{"compound": "orthorhombic intermetallic MnFeCoNi", "space_group": "#25", "method": "GGA-PBEsol", "near-Fermi-level density of states (DOS, window half-width ≈ 0.4 eV) [states/eV per atom]": 1.249, "maximum local spin moment [Bohr magnetons]": 2.241}
{"compound": "tetragonal TlGaSb2 (thallium gallium antimonide)", "space_group": "#123", "system": "on the lattice of TlGaBi2", "method": "GGA-PBE", "near-Fermi-level density of states (DOS, window half-width ≈ 0.2 eV) [states/eV per atom]": 0.599}
{"compound": "CsCl-type MgLi", "method": "DFT-LDA", "mean atomic volume [A^3/atom]": 19.0}
{"compound": "trigonal ordered AlTe0.5Se0.25S0.25", "space_group": "#143", "method": "PBE+D3(BJ)", "directional harmonic mean hole mass ⟨1/m_h*⟩⁻¹ [m0]": 0.335, "configurational energy (P3m1 ordering taken as zero) [meV/atom]": -3.885}
{"compound": "tetragonal ordered In0.25Al0.75As", "space_group": "#115", "method": "DFT-LDA", "mean atomic volume [A^3/atom]": 23.5}
{"compound": "c-hafnium oxide", "method": "GGA-PBE", "remark": "doubtful", "lowest Γ-point phonon frequency excluding acoustic modes (imaginary reported as negative) [cm⁻¹]": 239.0}
{"compound": "hexagonal intermetallic Ti9Nb", "space_group": "#187", "system": "at 5 GPa", "method": "GGA-PBEsol", "calculated band gap [eV]": 0.00, "experimental value": "Nb0.1Ti0.9 (alloy) at ambient pressure: band gap = 0 eV (a metal, no gap)"}
{"compound": "zinc-blende gallium nitride", "method": "HSE", "calculated minimum vertical band gap [eV]": 2.763, "experimental value": "band gap = 3.3 eV (zincblende, 0 K, direct)"}
{"compound": "rock-salt YN", "space_group": "Fm-3m", "method": "PW91", "mean atomic volume [A^3/atom]": 14.7, "experimental value": "volume = 14.65 Å³/atom (diffraction)"}
{"compound": "rhombohedral ZnMnSeTe", "space_group": "#166", "system": "spins alternating (10-10) planes", "method": "DFT-LDA", "density [g/cm^3]": 7.077, "mean NN distance [Å]": 2.602}
{"compound": "Fe6PtPd5", "space_group": "P4/mmm", "method": "MACE-MPA-0 (machine-learned potential)", "bulk modulus B [GPa]": 173}
{"compound": "MoSSe", "system": "free-standing 2D crystal", "method": "GGA-PBE", "remark": "doubtful", "VBM depth below vacuum [eV]": 5.27}